## SbSeI (Pnma)
HSE06+D3 results
calculated VBM–CBM gap: 1.97 eV
expt.: band gap 1.61 eV (SbSI type)

## SrCu3Se3 (R-3)
HSE results
calculated VBM–CBM gap: 0.00 eV

## wolframite-type ScNbO₄
r²SCAN results
lattice contribution to the thermal conductivity along a at 300 K (Boltzmann transport, r2SCAN functional): 8.79 W/mK
BTE-calculated b-direction phonon thermal conductivity κ_ph at 300 K in r2SCAN: 5.70 W/mK
lattice thermal conductivity along [001] at 300 K obtained by solving the BTE with r2SCAN force constants: 10.46 W/mK
phonon mean free path at 50% cumulative lattice thermal conductivity at 300 K (BTE, r2SCAN): 22.8 nm
isotopically pure average lattice thermal conductivity at 300 K (r2SCAN, BTE): 8.32 W/mK
relative weight of four-phonon processes in the scattering of heat-conducting phonons at 300 K (r2SCAN Boltzmann transport): 3.7 %

## CaGeF₆ (R3̄)
HSE results
calculated minimum direct band gap: 9.01 eV
calculated fundamental gap including spin–orbit effects: 8.95 eV

## Zn₂AlO₂N (Cmc2₁)
r²SCAN results
mass density: 5.00 g cm⁻³
signed distance to the hull of all other phases (positive above): 10 meV per atom
cohesive energy (E_coh): 4.53 eV per atom

## SrPb2O3 (Pnma)
HSE06+D3 results
heat of formation: -1.67 eV per atom

## CaGa₂P₂ (P6₃/mmc)
rev-vdW-DF2 results
calculated VBM–CBM gap: 0.15 eV

## Rb₃Ta(O₂)₄ (I4̄2m)
GGA-PBEsol results
shear modulus: 14 GPa
Young modulus: 37 GPa

## HgCd7Te8 (F-43m)
r2SCAN+rVV10 results
V/N: 34.6 Å^3/atom

## (110)-oriented TaRu₂ surface (Pnma)
r2SCAN+rVV10 results
work function: 4.31 eV

## Ti₆Sn₂P (P6̄2m)
r²SCAN results
heat of formation: -0.67 eV per atom

## Cu₂GeTe₂S (Cmc2₁)
r²SCAN results
mass density: 5.67 g cm⁻³
signed distance to the hull of all other phases (positive above): 71 meV per atom
cohesive energy (E_coh): 3.35 eV per atom

## BiScO₄ (I4₁md)
G0W0 with spin-orbit coupling results
calculated VBM–CBM gap: 1.72 eV

## monoclinic Gd₂O₃ (C2/m)
r²SCAN results
shear modulus: 62 GPa
Young modulus: 162 GPa
expt.: shear modulus 58 GPa (monoclinic, polycrystal, 293 K, zero porosity, read from graph), Young's modulus 150.3 GPa (polycrystal, room-temperature moduli extrapolated linearly to zero porosity)

## Ni₃AlO₆ (P2₁/m)
r²SCAN results
mass density: 5.16 g cm⁻³
cohesive energy (E_coh): 5.00 eV per atom

## NdOCl (P4/nmm)
r²SCAN results
V/N: 18.6 Å^3/atom
expt.: volume 18.25 Å³/atom (diffraction)

## K₂Cu₉CdV₆O₂₆ (Pm)
r2SCAN+U results
heat of formation: -1.70 eV per atom

## AgGaGe2Se6 (Cc)
r²SCAN results
bulk modulus K: 24 GPa

## Bi2Mg4O9 (P-3c1)
derived from AMSET without the carriers' screening of phonons (r2SCAN's bands fitted to HSE06's, with spin-orbit coupling), and from the phonons' Boltzmann equation (r2SCAN) results
maximum n-type thermoelectric figure of merit at 900 K (κ_L scaled from 300 K): 0.0817

## (110)-oriented MgSn surface (P4/mmm)
r²SCAN results
work function: 3.91 eV

## CaY2S4 (Pnma)
r2SCAN+rVV10 results
mass density: 3.50 g cm⁻³
signed distance to the hull of all other phases (positive above): -1 meV per atom
cohesive energy (E_coh): 5.75 eV per atom
expt.: density 3.48 g/cm³ (Yb3S4 type, low-temperature modification, X-ray)

## Mg3Bi2O (Cmcm)
r2SCAN+rVV10 results
net spin moment: 0.00 μB/atom

## AgCd₂InSe₄ (I4̄2m)
HSE results
minimum direct CB1–CB2 splitting near the CBM (HSE06, up to 5 eV): 2.37 eV

## Ba₂OTe (P4/nmm)
HSEsol results
remark: without LO-TO splitting
highest optical phonon frequency at Γ: 388 cm-1

## HgTeO₄ (P2/c)
HSEsol results
heat of formation: -0.78 eV per atom

## TlLa4Te3 (I4/mmm)
r2SCAN+rVV10 results
mass density: 6.96 g cm⁻³
signed distance to the hull of all other phases (positive above): -9 meV per atom
cohesive energy (E_coh): 4.90 eV per atom
D(E_F): 0.37 per eV per atom

## Au2TiIn (Fm-3m)
r2SCAN, with independent particles results
k (film, λ = 365 nm): 2.48
thin-film refractive index (n) at λ = 365 nm: 2.63

## (013)-oriented La₄O₄SeS₂ surface (Amm2)
r²SCAN results
E_surf: 0.75 J m⁻²

## AlGeSe₃ (P3̄1m)
ensemble Monte Carlo (on r2SCAN's valleys corrected by HSE06) results
percentage fall in electron velocity from its maximum on doubling the field: 20 %
maximum of the electron velocity–field curve: 1.41 10⁷ cm/s
field E at which electron v_d reaches 90% of v_max: 22 kV/cm
electron drift mobility in the field direction from Monte Carlo simulation: 820 cm² V⁻¹ s⁻¹
field E_peak of maximum electron drift velocity: 32 kV/cm
average energy per electron in an electric field of 100 kV/cm: 0.328 eV

## Sc4GaS2 (Cmcm)
r²SCAN results
intraband plasma energy at the r2SCAN level: 2.45 eV
r2SCAN resistivity of a square wire of width 8 nm at 300 K: 73.3 μΩ·cm
electron-phonon resistivity at 77 K in the Ziman approximation: 14.54 μΩ·cm
Drude momentum relaxation time at T = 300 K calculated with r²SCAN: 9.0 fs
phonon-limited temperature coefficient of resistivity α (r2SCAN, 300 K): 0.366 % per K
r2SCAN electrical resistivity anisotropy ratio (max/min): 3.03

## Co3O4 (Fd-3m)
r²SCAN results
heat of formation: -1.36 eV per atom
expt.: formation enthalpy -892 kJ/mol (cubic)

## ScCoNiSi3 (I4/mmm), (116) surface, no spin
r²SCAN results
work function: 4.59 eV